DFT results

## thulium nickel boride (Tm2Ni17B3) (space group R-3m, no. 166)
GGA-PBE results
volume: 11.8 Å³ per atom

## EuAl4 (space group I4/mmm)
GGA-PBEsol results
magnetic moment per atom: 1.39 μB per atom
lab value: saturation moment per atom = 1.36 μB (tetragonal BaAl4-type, single crystal, in a saturating field, 2 K, magnetisation versus field)